- ErFe2Al [P63/mmc, #194]: r2SCAN meta-GGA cell volume per atom 16.1 Å³/atom
- Mg3Al2Se6 [R3]: HSE06 hybrid DFT cell volume per atom 26.6 Å³/atom
- Sr2Al6O11 [Pnnm, #58]: r²SCAN+rVV10 cell volume per atom 11.7 Å³/atom; vs expt.: volume = 11.84 Å³/atom (diffraction)
- SrCu4Si2 [Cmmm]: r2SCAN meta-GGA cell volume per atom 15.7 Å³/atom
- LiScGe2O6 [P21/c, #14]: r2SCAN meta-GGA cell volume per atom 11.8 Å³/atom
- cubic Na2WO4: r²SCANh cell volume per atom 13.3 Å³/atom; vs expt.: volume = 13.59 Å³/atom (298 K, diffraction)
- Pu2Ir2Zn [Immm, #71]: r2SCAN meta-GGA cell volume per atom 20.1 Å³/atom
- InIr2O6 [P21/m]: r2SCAN meta-GGA cell volume per atom 11.5 Å³/atom